Calculations on Pb2VTcO6 (Cc) with r²SCAN+U yield a volume of 13.6 Å³/atom.
With r²SCAN+rVV10, we obtain for KNaAu2Se2 (P21/m, no. 11) a volume of 26.2 Å³/atom.
In the lab, NaTa3N5 (Cmcm) shows a volume of 11.69 Å³/atom (diffraction). Calculations on NaTa3N5 (Cmcm) with r²SCAN yield a volume of 11.8 Å³/atom.
With PBEsol, we obtain for Zr3RhO (Cmcm, no. 63) a volume of 16.3 Å³/atom.